Computed values

compound & symmetry & system & functional & remark & result & lab value \\
\hline
TlIn5S6 & P21/m & (101) surface & r²SCAN+rVV10 & - & surface energy per unit area 0.40 J m-2 & - \\
TiP-type ZrAs & P63/mmc & - & r2SCAN & - & V/N 20.5 Å³/atom & volume 20.16 Å³/atom (diffraction) \\
orthorhombic SrBa2O3 & Immm, no. 71 & - & r²SCAN+rVV10 & - & V/N 19.6 Å³/atom & - \\
orthorhombic ZnMg2Se2S & Cmc21, no. 36 & - & strained cells' stresses (r²SCAN+rVV10) & - & longitudinal modulus used as AMSET input 87 GPa & - \\
orthorhombic IrNb5 & Cmmm, no. 65 & - & r2SCAN & - & E_form -0.30 eV per atom & - \\
monoclinic Ti10SrK2O22 & Cm, no. 8 & - & r²SCANh & - & calculated smallest valence-to-conduction band separation at the same k-point 4.30 eV; calculated band gap with SOC 4.07 eV; calculated density 3.79 g/cm³; energy relative to competing phases 8 meV/atom & - \\
hexagonal Sn3Ti5O & P63/mcm, no. 193 & - & r2SCAN & - & hyperbolic bandwidth 0.00 eV; CIELAB chroma 3; color coordinate L* 75; a* (CIE 1976 L*a*b*) 2; b* (yellowness/blueness) 2; plasma energy (minimum over polarisation directions) 1.72 eV & - \\
Mn2Te3O8 & C2/c & - & r²SCAN+U & without scattering by spins & lattice thermal conductivity along the a axis at 300 K from the Boltzmann transport equation with r2SCAN+U 2.05 W/(m·K); κ_lat,b (300 K, BTE, r²SCAN+U) 1.66 W/(m·K); κ_L along c at 300 K (r2SCAN+U, phonon BTE) 2.05 W/(m·K); lattice thermal conductivity along the most conductive direction at 300 K (BTE, r2SCAN+U) 2.43 W/(m·K); r2SCAN+U BTE mean phonon thermal conductivity at 300 K neglecting phonon-isotope scattering 1.88 W/(m·K) & - \\
cubic RhBiTe & P213, no. 198 & - & r²SCAN+rVV10 & - & shear modulus G 61 GPa; Young's modulus 155 GPa & - \\
monoclinic iron phosphate & - & - & HSE06, on the structure from r²SCAN+U, of the electrons alone, at long wavelengths & - & linear birefringence 0.034; RI 1.754 & FePO4 (heterosite, Pnma): refractive index 1.89 (at 589 nm, middle principal value, natural mineral, may contain Mn) \\
elpasolite ScNaCs2F6 & Fm-3m, no. 225 & - & HSE06 with independent particles, at 193 nm & - & birefringence Δn at 193 nm from the HSE06 band structure (for a photon energy below the direct gap) 0.000; HSE06 refractive index at 193 nm (for photon energies below the direct gap) 1.61 & - \\
triclinic VMnBiO5 & P-1, no. 2 & - & r²SCAN+U & - & lowest optical phonon frequency 61 cm⁻¹ & - \\
triclinic Co3Ca2O8 & P-1, no. 2 & - & r²SCAN+U & - & calculated density 4.43 g/cm³; energy relative to competing phases 40 meV/atom & - \\
ZnAl2O4 & R-3 & (10-11) surface & r2SCAN & - & surface energy per unit area 1.59 J m-2 & - \\
La3Au2N & Cmcm & - & PBEsol & - & E_form -0.95 eV per atom & - \\
chalcopyrite LiInTe2 & I-42d & - & G₀W₀@r²SCAN (with r²SCAN's spin-orbit coupling added) & - & calculated E_g^dir (G0W0+SOC) 2.44 eV; calculated offset of the smallest direct gap above the band gap in G0W0 with SOC 0.00 eV & - \\